First-principles data

Compound	Space group	System	Theory	Volume [Å^3/atom]	experiment
cubic Ba2LaCoO6	Fm-3m, No. 225	-	MACE-MPA-0 (machine-learned potential)	15	-
monoclinic C14H18Au2Cl4N2	C2/m, No. 12	+1.5% biaxial strain parallel to (001)	PET-OMat-S+D3(BJ) (machine-learned potential)	11	unstrained C14H18Au2Cl4N2 (C2/m): volume 11.88 Å³/atom (298 K, diffraction)
AgGaS2	P3m1	-	r2SCAN	19	AgGaS2 (I-42d): volume 21.15 Å³/atom (diffraction)
tetragonal Mn3NbFe2	P4/mmm, No. 123	-	PBEsol	12	-
Ge6SnSe8	R-3	-	rev-vdW-DF2	26	-
orthorhombic Ti4PtNiAl6	Imm2, No. 44	+0.5% biaxial strain parallel to (001)	r2SCAN+rVV10	15	-
Ruddlesden-Popper barium orthostannate	I4/mmm, No. 139	-	rigid-ion Morse (force field)	16	volume 16.17 Å³/atom (diffraction)
tetragonal KAlSiO4	I-4, No. 82	-1.5% biaxial strain parallel to (001)	PET-MAD-S 1.6 (machine-learned potential)	15	unstrained KAlSiO4 (P63): volume 14.35 Å³/atom (diffraction)
Ti2InC	R3m	-	SevenNet-l3i5 (machine-learned potential)	15	-
rhombohedral Cd3HgSe4	R3m, No. 160	-	PBEsol	28	-
orthorhombic Zr2NbCo2	Immm, No. 71	-	HISS	17	-
tetragonal MgIn2	I4/mmm, No. 139	ε_[110] = +3%, uniaxial	LDA	22	-
wurtzite zinc polonide	-	+1% biaxial strain parallel to (0001)	r2SCAN+SOC	33	unstrained ZnPo (F-43m): volume 31.39 Å³/atom (diffraction)
trigonal Ni8AuInSn2	P3m1, No. 156	16 GPa	HSE06	12	-
Rb2ZrI3Br3	R-3m	at 2 GPa	PBEsol	34	-
tetragonal LaRuOsSi2	I-4m2, No. 119	-	HSE06	18	-